Compound & Space group & Case & Method & Remark & Result & measured \\
\hline
Hf$_{2}$ZrS$_{3}$Te$_{3}$ & P3m1, trigonal & - & LDA & - & electronic density of states near the Fermi level (within about 0.2 eV) 0.301 states/eV per atom & - \\
Ca$_{3}$PbO$_{5}$ & P$\bar{4}$3m, cubic & - & HSE06 & - & volume per atom 16.4 Å³ per atom & - \\
Ca$_{3}$HfZr$_{2}$N$_{6}$ & C2/m, monoclinic & - & PBEsol & - & polycrystalline longitudinal elastic wave velocity v$_{l}$ 7.668 km/s; aggregate shear-wave velocity V$_{S}$ 4.714 km/s; θ$_{D}$ from the mean sound velocity 660.2 K & - \\
BaPdGaSi$_{2}$ & I4mm, tetragonal & - & HSE06 & - & volume per atom 20.6 Å³ per atom & - \\
Zn7S2Se2Te3 & R3m & - & PBEsol & without LO-TO splitting & highest-frequency Γ mode without LO–TO splitting 317 cm-1 & - \\
B$_{2}$NP & R3m, rhombohedral & - & LAK & - & calculated band gap E$_{g}$ 0.86 eV & - \\
ordered FeSn$_{1.5}$Si$_{0.5}$ & I4mm, tetragonal & - & r2SCAN & - & formation enthalpy 0.22 eV/atom & - \\
Ca$_{2}$PtSn & P4/mmm, tetragonal & - & PET-OMAD-S (machine-learned potential) & - & Hill shear modulus 29.10 GPa; Young's modulus E in the Hill approximation 73.19 GPa; c$_{11}$ 81.25 GPa; c$_{12}$ 27.80 GPa; c$_{13}$ 37.00 GPa; c$_{33}$ 88.60 GPa & - \\
Cu2GeS3 & Imm2 & -2.25% uniaxial strain along [010], other dimensions held & r2SCAN & - & mean nearest-neighbour distance 2.231 Å; shortest Cu nearest-neighbour distance 2.255 Å; longest Cu–neighbour distance in the first coordination sphere 2.281 Å & - \\
γ-silicon nitride & Fd$\bar{3}$m, cubic & - & r2SCAN & - & formation enthalpy -1.12 eV/atom & formation enthalpy = -776 kJ/mol, or -1.149 eV/atom (powder, oxide melt drop solution calorimetry) \\
Na2Mg2PSb & P4mm & - & TPSSh & - & calculated band gap E$_{g}$ 1.48 eV & - \\
LaSc2Br3At6 & Cm & - & rVV10 & - & volume per atom 39.2 Å³ per atom & - \\
K$_{2}$HfI$_{6}$ & R$\bar{3}$, rhombohedral & - & rVV10 & without LO-TO splitting & highest-frequency Γ mode without LO–TO splitting 145 cm-1 & - \\
Sr₃AuN & Pm3̄m, #221 & - & r2SCAN & - & formation enthalpy -0.65 eV/atom & - \\
PtCuTe$_{4}$ & P2/m, monoclinic & - & vdW-DF2 & - & volume per atom 29.4 Å³ per atom & - \\
MoSiC$_{2}$ & R3m, rhombohedral & - & PET-OMAD-S (machine-learned potential) & without LO-TO splitting & highest-frequency Γ mode without LO–TO splitting 779 cm-1 & - \\
BaB$_{2}$HfO$_{6}$ & R$\bar{3}$, rhombohedral & - & DSH & - & calculated minimum direct energy gap 8.712 eV & - \\
α-vanadium pentoxide & - & (100) in-plane biaxial strain of +1.5% & PBEsol & - & calculated minimum direct energy gap 2.167 eV & unstrained V2O5 (Pmmn): smallest direct gap = 2.3 eV (powder, diffuse reflectance) \\
ordered Hg$_{0.125}$Zn$_{0.875}$S$_{0.75}$Te$_{0.25}$ & P3m1, trigonal & - & WC & doubtful: it includes the strain energy of another functional's geometry & formation enthalpy -0.62 eV/atom & - \\
manganese aluminum (MnAl) & Pm$\bar{3}$m, cubic & - & r2SCAN & - & lattice parameter a 3.026 Å; D$_{calc}$ 4.910 g/cm3; mean nearest-neighbour distance 2.621 Å & a = 2.98 Å (CsCl type); MnAl (τ (L1_0), P4/mmm): density = 5.2 g/cm³ \\
LaBN$_{2}$ & R$\bar{3}$m, rhombohedral & - & r2SCAN & - & lowest q = 0 optical phonon frequency ν$_{opt}$ (minus sign if imaginary) 197.4 cm-1; isotropic average of the lattice thermal conductivity tensor at 300 K 16.74 W/m·K; phonon thermal conductivity κ$_{ph}$ in the plane normal to c at 300 K 15.48 W/m·K; average lattice thermal conductivity of the isotopically pure crystal at 300 K 16.79 W/m·K & - \\
ordered Cs$_{1.5}$Li$_{0.5}$Mo$_{0.5}$W$_{0.5}$O$_{4}$ & P3m1, trigonal & - & PBEsol & without LO-TO splitting & highest-frequency Γ mode without LO–TO splitting 941 cm-1 & - \\
ordered Mg$_{0.5}$Zn$_{0.5}$O & R$\bar{3}$m, rhombohedral & - & RPA@r²SCAN & - & formation enthalpy -2.35 eV/atom & - \\
1T-titanium diselenide & - & applied [1$\bar{1}$00]–[0001] shear of +1.5% & LDA & - & electronic density of states near the Fermi level (within about 0.2 eV) 0.341 states/eV per atom; ⟨v$_{F}$⟩ 3.643 10⁵ m/s & - \\
RhPt$_{2}$Zn & Cmmm, orthorhombic & (001) in-plane biaxial strain of -1.5% & PBEsol & - & lowest q = 0 optical phonon frequency ν$_{opt}$ (minus sign if imaginary) 71.97 cm-1 & - \\
ordered Mg$_{0.4}$Cd$_{0.4}$Hg$_{0.2}$Te & R3m, rhombohedral & (0001) in-plane biaxial strain of -3.6% & PBEsol & - & lowest q = 0 optical phonon frequency ν$_{opt}$ (minus sign if imaginary) 15.98 cm-1 & - \\
ordered Sc$_{0.375}$In$_{0.375}$Al$_{0.25}$N & P2/m, monoclinic & - & r2SCAN & - & formation enthalpy -1.03 eV/atom & - \\
Ti$_{2}$Mo & Cmcm, orthorhombic & - & HSE06 & - & volume per atom 16.3 Å³ per atom & - \\
Ba$_{3}$B$_{2}$Hf$_{3}$O$_{12}$ & P$\bar{6}$2m, hexagonal & - & SevenNet-0 (machine-learned potential) & - & bulk modulus K 134 GPa & - \\
TiW & I4/mmm, tetragonal & - & HSE06 & - & calculated band gap E$_{g}$ 0.00 eV & - \\
Ta2VCN2 & Ama2 & - & HISS+SOC & - & volume per atom 10.7 Å³ per atom & - \\
La2Hf2O7 & Fd-3m & on the lattice of Lu2Hf2O7 & HSE06 & - & calculated band gap E$_{g}$ 5.90 eV & La2Hf2O7 (Fd-3m): band gap = 5.6 eV (film, photoconductivity) \\